tetragonal ThRu$_2$Ge$_2$ (space group I4/mmm, #139), neutral Ru vacancy, supercell of 25 atoms by r2SCAN -> mean outward shift of the defect site's first shell of neighbours -0.192 Å, largest shift of a host atom 0.196 Å
(001) orthorhombic PbHfO$_3$ surface (space group Pnma, #62), 11.6 Å slab by LDA (remark: doubtful: it includes the strain energy of another functional's geometry) -> surface energy 1.50 J/m2
trigonal SnSeTe (space group P3m1, #156) by PBE+D3(BJ) -> lattice constant a 4.132 Å, lattice constant c 5.496 Å, density 6.648 g/cm³, mean distance to the nearest neighbour 2.899 Å, mean spacing of the layers 5.496 Å
(11$\bar{2}$0) trigonal Ga$_2$BAs$_3$ surface (space group P3m1, #156), 7.7 Å slab by r2SCAN -> ionization energy 5.22 eV
r-BN (space group R3m) by rev-vdW-DF2 -> formation energy -1.37 eV/atom; vs lab value: formation enthalpy = -247.6 kJ/mol (r-BN (rhombohedral), 298 K, derived from measured w-BN to r-BN transformation enthalpy, transformation enthalpy calorimetry)
rhombohedral Mg$_2$GeSiO$_6$ (space group R3, #146), neutral Ge on the Mg site (site 1 of 2), 40-atom supercell, elemental reference states by MACE-MPA-0 (machine-learned potential) -> formation energy 5.21 eV
AuBiTe4 (space group P2/m), (100) surface, 17.6 Å film by PBEsol -> work function 5.09 eV
matlockite-type BaFBr (space group P4/nmm, #129) by r²SCAN+rVV10 -> calculated widest gap near the Fermi level 5.320 eV, calculated gap between filled and empty levels 5.320 eV; vs lab value: band gap = 8.3 eV (excitation spectrum threshold)
Sn3Ge3N8 (space group R-3m), In substituting for Ge (4-fold site), 1 in 6 by PBEsol -> lattice constant a 6.184 Å, lattice constant c 15.14 Å, mean distance from the doped site to its 4 nearest neighbours 2.099 Å, change in volume per atom 3.262 %
rhombohedral FeMnSSe (space group R3m, #160) by PBEsol -> density of states within about 0.2 eV of the Fermi level 0.490 states/eV per atom, mean Fermi velocity 3.086 10⁵ m/s, spin polarisation near the Fermi level 46.74 %, largest spin moment on one atom 3.332 μB
CoB (space group Pnma), (100) surface, 7.6 Å film by PBEsol -> mean distance to the nearest neighbour 1.924 Å, distance between the film's outermost nuclei 6.578 Å, shortest distance between two atoms 1.808 Å
orthorhombic K$_2$Pd$_3$Te$_4$ (space group Fddd, #70) by PBE -> density 5.347 g/cm³, mean distance to the nearest neighbour 2.900 Å, lattice constant a 6.867 Å, lattice constant b 11.77 Å, lattice constant c 27.91 Å, mean distance from K to its 15 nearest neighbours 3.913 Å
(001) tetragonal MgMnGe surface (space group P4/nmm, #129), 19.3 Å slab by PBEsol -> density of states within about 0.2 eV of the Fermi level 0.565 states/eV per atom, largest spin moment on one atom 2.077 μB
triclinic WSeS (space group P$\bar{1}$, #2) by GFN1-xTB (tight binding) -> calculated widest gap near the Fermi level 1.564 eV, calculated gap between filled and empty levels 1.564 eV; vs lab value: WSeS (P3m1): optical gap = 1.89 eV (film, 1 layer, 4 K, reflectance contrast and photoluminescence)
(010) monoclinic HfSnO$_4$ surface (space group P2$_1$/m, #11), 3.5 Å slab by RPBE -> ionization energy 7.51 eV
(0001) hexagonal Mg$_3$Sn surface (space group P6$_3$/mmc, #194), 5.2 Å slab by r2SCAN -> calculated band gap 0.00 eV